Simulation summary

Within HSE06, CuPtIr (No. 129) is found to have an elastic constant C33 of 279.3 GPa, an elastic constant C44 of 137.7 GPa, a Poisson's ratio (Hill average) of 0.280, a longitudinal speed of sound in a polycrystal of 4.687 km/s, a transverse speed of sound in a polycrystal of 2.590 km/s and an elastic Debye temperature of 359.1 K. Within PBEsol, Sr2SeF2 (No. 139) is found to have a theoretical band gap of 3.04 eV. Within HSE06, Sr3In4O9 (R3) is found to have a formation energy of -2.04 eV/atom. Within r2SCAN, Pb4GeSn3 (Amm2) (-1.6% biaxial strain in the (010) plane) is found to have a lattice constant a of 4.627 Å, a lattice constant b of 9.437 Å, a lattice constant c of 13.24 Å, a density of 7.223 g/cm³, a mean distance to the nearest neighbour of 2.805 Å and a shortest distance from Pb to its first shell of neighbours of 2.787 Å. Experimentally, unstrained TiS2 (C2/m) has a volume of 39.12 Å³/atom (diffraction). Within r2SCAN, cubic titanium disulphide (ε_biax = -1.5% in the (110) plane) is found to have a volume of 19.3 Å³/atom. Within HSE06, MgAuZn2 (I4/mmm) is found to have a volume of 16.0 Å³/atom. Within HSE06, Cs2KIrH6 (Fm-3m) is found to have a lowest optical phonon at the zone centre (negative if imaginary) of 67.74 cm⁻¹. Within EAM (force field), Fe2Pt5Ni (No. 139) (ε_biax = -2.4% in the (001) plane) (remark: without LO-TO splitting) is found to have a highest zone-center phonon of 222 cm-1. Measurements on unstrained CdSe (P63mc) find a band gap of 1.7 eV (300 K). Within r2SCAN, wurtzite cadmium(II) selenide (No. 186) (+2% (10-10) biaxial strain, out-of-plane dimension fixed) is found to have a theoretical band gap of 0.96 eV. Within PBEsol, Hg3MgTe4 (No. 215) (remark: doubtful: two programs disagree under PBEsol) is found to have a mean linear thermal expansion coefficient at 300 K of 4.016 10⁻⁶/K. Experiment gives Ag (P63/mmc) a volume of 17.81 Å³/atom (diffraction). hcp metallic silver (No. 194) was studied in HSE06, where its volume equals 17.8 Å³/atom. Ag4YLa3Te8 (No. 1) was studied in MACE-MPA-0+D3(BJ) (machine-learned potential), where its shear modulus (Hill average) equals 19.84 GPa, its Young's modulus (Hill average) equals 51.07 GPa, its highest zone-centre vibration of the computed cell equals 172.9 cm⁻¹, its energy of mixing from YAgTe2 and LaAgTe2 in the P212121 structure equals 3.314 meV/atom, its Poisson's ratio (Hill average) equals 0.287 and its longitudinal speed of sound in a polycrystal equals 3.160 km/s. Within PET-MAD-S 1.6+D3(BJ) (machine-learned potential), PtSnS4 (No. 156) (1/1 SL) is found to have a bulk modulus of 48 GPa. TeSbBr (No. 156) (same cell size and shape as TeAsBr) was studied in LDA, where its theoretical smallest direct gap equals 0.694 eV. Measurements on Nb2C (P-3m1) find a = 3.122, c = 4.964 Å (Mo2C type) and a density of 7.85 g/cm³ (Mo2C type, x-ray). Within r2SCAN, Nb2C (P-3m1) is found to have a lattice constant a of 3.133 Å, a lattice constant c of 4.983 Å, a density of 7.754 g/cm³ and a mean distance to the nearest neighbour of 2.197 Å. Within WC, PdFeRe (No. 156) (remark: not the ground state; doubtful) is found to have a volume of 13.3 Å³/atom.